barium chromate(VI) [Pnma, No. 62] / r2SCAN0 / bulk modulus K 56 GPa; vs experiment: bulk modulus = 53.3 GPa (powder, synchrotron X-ray diffraction in a diamond-anvil cell with helium)
perovskite potassium zinc trifluoride [Pm-3m, No. 221] / rVV10 / bulk modulus K 78 GPa; vs experiment: bulk modulus = 79.97 GPa (perovskite, 295 K, adiabatic, ultrasonic pulse)
alpha-lithium iridate / r2SCAN0 / bulk modulus K 112 GPa; vs experiment: bulk modulus = 106 GPa (single crystal, synchrotron single-crystal XRD to 3.8 GPa)
zinc-blende gallium(III) antimonide / RPBE / bulk modulus K 40 GPa; vs experiment: bulk modulus = 56.3 GPa (zincblende)
zinc-blende cadmium monosulfide / DFT (r2SCAN) / bulk modulus K 60 GPa; vs experiment: CdS (P63mc): bulk modulus = 64.3 GPa
CsCl-type caesium bromide / HSE06+D3 / bulk modulus K 17 GPa; vs experiment: bulk modulus = 15.9 GPa (single crystal, 293 K, from single-crystal elastic constants)
bismuth zinc oxyborate [Pba2, No. 32] / RPBE / bulk modulus K 72 GPa
natalyite (NaVSi2O6) / r2SCAN+U / bulk modulus K 126 GPa; vs experiment: bulk modulus = 114.7 GPa (single crystal, single-crystal XRD in diamond-anvil cell to 11 GPa)
nickel orthovanadate [Cmce, No. 64] / B3LYP / bulk modulus K 133 GPa; vs experiment: bulk modulus = 139 GPa (orthorhombic kagome staircase, 298 K, third-order Birch-Murnaghan fit, synchrotron X-ray diffraction)
delafossite copper(I) chromite / DFT (r2SCAN) / bulk modulus K 175 GPa; vs experiment: bulk modulus = 156.7 GPa (powder, high-pressure X-ray diffraction)
CsCl-type titanium nickelide / OFR2 / bulk modulus K 178 GPa; vs experiment: bulk modulus = 140 GPa (B2)
alpha-elemental gadolinium / PET-OMat, Reuss's bound at 300 K, on a structure that the potential relaxed and DFT didn't / bulk modulus K 28 GPa; vs experiment: bulk modulus = 37.8 GPa (298 K, adiabatic)
corundum-type dititanium trioxide [R-3c, No. 167] / HSE06+D3 / bulk modulus K 213 GPa; vs experiment: bulk modulus = 207.29 GPa (α-Al2O3 type, 300 K, adiabatic, Hill average of single-crystal constants, ultrasonic pulse)
tetragonal zircon BiVO4 [I41/amd] / r2SCANh, Reuss's bound, as under hydrostatic pressure / bulk modulus K 124 GPa; vs experiment: BiVO4 (C2/c): bulk modulus = 150 GPa
zinc-blende indium monoantimonide / r2SCAN+D4 / bulk modulus K 45 GPa; vs experiment: bulk modulus = 47.4 GPa (zincblende)
galenobismutite (PbBi2S4) / r2SCAN+D4 / bulk modulus K 28 GPa; vs experiment: bulk modulus = 43.9 GPa (galenobismutite, single crystal, single-crystal X-ray diffraction)